Computed values

When V (Im-3m) is measured, the work function is 4.3 eV. When a (0001) slab of bcc V (film thickness 10.6 Å) is calculated with HSE06, the work function is 3.98 eV.
We ran PBEsol on a (100) slab of tetragonal NbPd₈ [I4/mmm, tetragonal] (film thickness 8.2 Å) and found that its work function is 4.87 eV.
We ran HSE06 on a (101) slab of tetragonal Cu₂CoBr₄ [I-42m, tetragonal] (film thickness 4.9 Å) and found that its magnetic moment is 0.43 Bohr magnetons per atom.
We ran PBEsol on Mg2CdSc6In3 [C2/m] and found that its atomic volume is 21.7 Å^3/atom.
We ran PBEsol on a slab cut parallel to the (001) plane of CaMgS₂ (~8 Å thick, indexed on the ordered crystal's axes) and found that its lattice parameter along the a axis is 4.033 Å, its length of lattice vector b is 15.79 Å, its average nearest-neighbour interatomic distance is 2.535 Å and its geometric thickness (center to center of the outermost atoms) is 5.667 Å.
We ran PBEsol on orthorhombic Cu₃Ga [Pmmn, orthorhombic] and found that its computed bandgap is 0.00 eV.
We ran LDA on the (0001) surface of Pd3AuBi2Sb6 [R-3] (11.1 Å film) and found that its electronic density of states near the Fermi level (within about 0.2 eV) is 0.483 states/eV per atom.
When Se-site Sb (next to 1 Cd and 3 Zn) in rhombohedral Cd₂Zn₅S₅Se₂ [R3m, rhombohedral] (25% Sb-doped) is calculated with PBEsol, the computed occupied-unoccupied gap is 0.000 eV.
We ran HSE06 on O-site N (site 12 of 13) in monoclinic Ta₃V₃O₁₃ [Cm, monoclinic] (1 in every 26 substituted) (remark: doubtful: the cells may differ in a second way, such as a distortion that only some of them made, so their differences needn't come from the stated change) and found that its computed widest DOS gap near the Fermi level EF is 2.127 eV and its computed occupied-unoccupied gap is 2.127 eV.
When orthorhombic CoNi₄Ag₃ [Cmmm, orthorhombic] is calculated with N12, the magnetic moment is 0.42 Bohr magnetons per atom.
We ran r2SCAN+rVV10 on a neutral native In interstitial in monoclinic ordered InSe₀.₇₅S₀.₂₅ [Pm, monoclinic] (32-atom supercell, referenced to the pure elements) (remark: doubtful: it includes the strain energy of another functional's geometry) and found that its formation energy is 1.84 eV.
We ran PBEsol on a neutral N vacancy (next to 1 Hf, 2 Ti and 3 Zr) in HfZr2TiN4 [I-4m2] (32-atom cell) and found that its electronic density of states near the Fermi level (within about 0.4 eV) is 0.388 states/eV per atom.